Calculated properties

formula	symmetry	case	method	remark	result	experimental value
LaIr2SnGe	Cmme	Co substituting for Ir (5-fold site), 1 in 12	r²SCAN	-	a 6.229 angstrom; b-axis lattice constant 6.247 angstrom; c-axis length 10.39 angstrom; ⟨d⟩ from the doped site to its 5 NNs 2.392 angstrom; relative change in mean atomic volume -1.106 %	-
Mg2Y3In	P4/mmm	-	GGA-PBEsol	without LO-TO splitting	highest-frequency Γ mode without LO–TO splitting 227 cm-1	-
SrRuPF	P4/nmm	-	SG4	-	calculated electronic band gap 0.00 eV	-
Pd3Au4Cu	C2/m	-	GGA-PBEsol	-	average DOS within approximately ±0.2 eV of the Fermi level 0.425 states/eV per atom; Hill shear modulus 43.02 GPa; isotropic Young's modulus in the Voigt–Reuss–Hill (VRH) scheme 119.8 GPa; Poisson's ratio (Voigt–Reuss–Hill average) 0.392; longitudinal sound speed in the polycrystalline material 3.921 km s⁻¹; transverse wave speed c_T in a polycrystalline solid 1.650 km s⁻¹	-
CaMgSi	P4/nmm	-	GGA-PBEsol	-	calculated electronic band gap 0.00 eV	CaMgSi (Pnma): band gap 0.26 eV (photoemission)
WMoS2Se2	P2/m	sheet, 3 layers	MS1	doubtful	EA 4.39 eV	-
V3O7	Pmmn	neutral oxygen monovacancy (site 1 of 3), 40-atom supercell	r²SCAN+D3(BJ)	-	average outward movement of the atoms coordinating the defect site 0.885 angstrom; maximum atomic displacement in the host lattice 0.885 angstrom	-
ordered W0.875Mo0.125N	P2	neutral tungsten monovacancy (site 4 of 4), 32-atom supercell	r²SCAN	-	average DOS within approximately ±0.4 eV of the Fermi level 0.438 states/eV per atom	-
(110) TiVMoCo surface	F-43m	6.3 Å slab	r²SCAN	-	mean nearest-neighbour distance 2.508 angstrom; film thickness measured between the outermost atomic centers 4.347 angstrom; minimum distance between any two atoms 2.452 angstrom	-
Sr2Au3Zn4Al	C222	lithium-on-zinc substitution (site 2 of 3), substitution level 1/12	HSE	-	average DOS within approximately ±0.4 eV of the Fermi level 0.371 states/eV per atom	-
TaS2	R-3m	-	vdW-DF3-opt1	-	average DOS within approximately ±0.4 eV of the Fermi level 0.458 states/eV per atom	-
(110) Rh8Ni surface	I4/mmm	5.6 Å slab	r²SCAN	-	surface formation energy 2.51 J m⁻²	-
(100) Pt5NiGeSi2 surface	I-4m2	7.8 Å slab	HISS	-	workfunction 5.08 eV	-
TiNbGe	I4/mmm	-	PET-OMAD-S (machine-learned potential)	-	atomic volume 16.6 A^3/atom	-
La2Ni3Ga2	P2_1/m	indium-on-gallium substitution, substitution level 1/8	DFT-LDA	doubtful: it includes the strain energy of another functional's geometry	ΔE_sub 0.52 eV	-
BaSbAs	P3m1	silicon-on-arsenic substitution, substitution level 1/9	optB88-vdW	doubtful: it includes the strain energy of another functional's geometry	ΔE_sub 0.84 eV	-
Hf5S3Se5Te2	P3m1	bromine-on-selenium substitution (site 2 of 5), substitution level 1/15	r²SCAN+D3(BJ)	-	average DOS within approximately ±0.4 eV of the Fermi level 0.218 states/eV per atom	-
Mg2LaAs2	P-3m1	(11-20) surface, 10.9 Å film	HSE	-	average DOS within approximately ±0.2 eV of the Fermi level 0.311 states/eV per atom	-
Co2AgCu	I4/mmm	(100) surface, 8.9 Å film	r²SCAN	-	workfunction 4.30 eV	-
La2CuSi	R3m	-	HISS	-	average DOS within approximately ±0.2 eV of the Fermi level 0.581 states/eV per atom; Fermi-surface average of v_F 4.227 10⁵ m/s	-
CsRb3OBr2	Immm	-	vdW-DF3-opt1	doubtful: the gap is so narrow that the bands may be inverted	m_e* 0.37 m_0	-
(100) V2GeO6 surface	C2/m	13.8 Å slab	GGA-PBEsol	-	workfunction 5.83 eV	-
(11-20) InGaAl3Sb5 surface	R3m	4.4 Å slab	HSE	-	mean nearest-neighbour distance 2.632 angstrom; film thickness measured between the outermost atomic centers 3.107 angstrom; minimum distance between any two atoms 2.609 angstrom	-
TaNb14Rh	P4/mmm	neutral tantalum on the niobium site (site 4 of 5), 32-atom supercell, referenced to the pure elements	GGA-PBEsol	-	ΔE_f 0.07 eV	-
BaPdO3	P63mc	(10-10) surface, 9.8 Å film	MACE-MPA-0 (machine-learned potential)	-	surface formation energy 0.50 J m⁻²	-
Ta3Nb4C3N4	P3m1	sulfur-on-nitrogen substitution (site 3 of 4), x_S = 25%	HSE	-	average DOS within approximately ±0.4 eV of the Fermi level 0.309 states/eV per atom	-
(010) Ir2Rh3 surface	P2_1/m	7.6 Å slab	HSE	-	calculated electronic band gap 0.00 eV	-
(010) TiRu6Al5 surface	Cmmm	6.3 Å slab	r²SCAN	-	calculated electronic band gap 0.00 eV	-
ordered Ga0.625Al0.375As	R3m	silicon-on-aluminum substitution (site 2 of 3), substitution level 1/9	PBEsol+D3	doubtful: it includes the strain energy of another functional's geometry	ΔE_sub 1.57 eV	-
TlZnCl3	Cc	-	HSE	doubtful: it relaxed to a cell whose proportions differ from the given one's by over 8%	calculated largest energy gap near the Fermi level 5.336 eV; calculated energy gap between occupied and unoccupied states 5.336 eV	-
CsRb3Zn2Sn2	Pm	gallium-on-zinc substitution, substitution level 1/8	MACE-MPA-0 (machine-learned potential)	doubtful: it relaxed to a cell whose proportions differ from the given one's by over 8%	ΔE_sub -0.05 eV	-
Zr2AuAl3	R-3m	neutral aluminum on the gold site, 48-atom supercell, referenced to the pure elements	PET-OMAD-S (machine-learned potential)	-	ΔE_f 0.63 eV	-